Calculated properties

Rh3Sn (I4/mmm, #139) / r2SCAN meta-GGA / density of states within about 0.4 eV of the Fermi level 1.042 states/eV per atom
HfPt3Se6Te2 (P3m1), P substituting for Se (site 2 of 6), 1 in 18 / r2SCAN+rVV10 / density of states within about 0.4 eV of the Fermi level 0.274 states/eV per atom
TaPt2 (I4/mmm, #139) / DFT (PBEsol) / volume 16 Å³/atom; vs measured: TaPt2 (Cmcm): volume = 15.90 Å³/atom (diffraction)
La2PdSi3 (Fmmm, #69), calcium substitutional on lanthanum (next to 4 Pd and 8 Si), 1 in 8 / r2SCAN+SOC (remark: doubtful: it includes the strain energy of another functional's geometry) / substitution energy 0.7 eV